Computed values

## GdB3O6 [Ibam]
HSE06 results
calculated minimum direct energy gap: 7.08 eV

## orthorhombic copper germanate
r²SCAN+U+rVV10 results
calculated minimum direct energy gap: 2.66 eV
calculated band gap including spin-orbit coupling: 2.43 eV
experiment: optical gap = 3.5 eV (roughly, at an unstated temperature, from the absorption edge); CuGeO3 (dehydrated dioptase type, R-3): band gap = 3.47 eV (powder, 300 K, UV-VIS reflectance)

## As2Pt2Sr [P2_1/c, no. 14]
HSE06 results
calculated minimum direct energy gap: 1.15 eV
ρ: 9.53 g/cm^3

## indium monotelluride [P6_3/mmc, no. 194]
HSE06 results
calculated minimum direct energy gap: 1.09 eV
calculated band gap including spin-orbit coupling: 0.90 eV
experiment: InTe (P63/mmc): band gap = 2.1 eV (film, 1 layer, scanning tunnelling spectroscopy)

## Bi2SnTe4 [R-3m, no. 166]
HSE06 results
calculated minimum direct energy gap: 0.84 eV

## NaMg2BiSe [P21/c]
HSE06 results
calculated minimum direct energy gap: 1.77 eV

## MgO3Pd [R3c, no. 161]
HSE06 results
calculated minimum direct energy gap: 2.17 eV

## As4Ga2SiZn [I-42m, no. 121]
r²SCANh results
calculated minimum direct energy gap: 1.79 eV
calculated band gap including spin-orbit coupling: 1.68 eV
ρ: 5.03 g/cm^3
energy above the convex hull of competing phases: 1 meV per atom

## As3CuRb2SiZn [Pm, no. 6]
HSE06 results
calculated minimum direct energy gap: 0.98 eV
calculated band gap including spin-orbit coupling: 0.94 eV

## AgBiHfO6Ti [R3, no. 146]
HSE06 results
calculated minimum direct energy gap: 4.20 eV
calculated band gap including spin-orbit coupling: 3.94 eV

## AlBeCdCuTe4 [I-4, no. 82]
HSE06 results
calculated minimum direct energy gap: 2.51 eV

## CaCdS2 [P3m1]
HSE06 results
calculated minimum direct energy gap: 2.61 eV

## Li5Ta3O10 [P-1]
HSE06 results
calculated minimum direct energy gap: 5.50 eV
calculated band gap including spin-orbit coupling: 5.49 eV

## Mg6SSe5 [C2/m, no. 12]
HSE06 results
calculated minimum direct energy gap: 2.89 eV

## CaInGaO4 [Pnma]
HSE06 results
calculated minimum direct energy gap: 4.28 eV
ρ: 5.98 g/cm^3

## F6NOSb [I2_13, no. 199]
HSE06 results
calculated minimum direct energy gap: 5.39 eV